r2SCAN meta-GGA gives Cd4GeSiO8 in P2/m an average electron effective mass of 0.20 m₀. r2SCAN meta-GGA predicts that TiSeO in P31 has a bulk modulus B of 18 GPa. As measured, ZrZn2 (Fd-3m) has a volume of 16.86 Å³/atom (diffraction). DFT (PBEsol) gives C15 ZrZn2 in Fd-3m an atomic volume of 16 Å^3/atom. MS2 gives cubic MoC an atomic volume of 10 Å^3/atom. MACE-MPA-0 (machine-learned potential) predicts that intermetallic Pt4Cu3Al in I4/mmm (+2% biaxial strain in the (001) plane) has an atomic volume of 14 Å^3/atom. SevenNet-0 (machine-learned potential) predicts that AgZn2GaTe4 in I-42m (remark: without LO-TO splitting) has a highest-frequency Γ mode without LO–TO splitting of 182 1/cm. HSE06 hybrid DFT gives Ba3Cu6SiGe2 in C2/c a near-Fermi-level density of states (DOS, window half-width ≈ 0.4 eV) of 0.325 states/eV per atom. r2SCAN meta-GGA predicts that intermetallic MgTi3Fe4 in R-3m (remark: doubtful) has an a-axis length of 4.306 angstrom, a unit-cell edge length c of 21.24 angstrom, a density ρ of 5.717 g/cm^3 and a nearest-neighbor distance averaged over all atoms of 2.601 angstrom.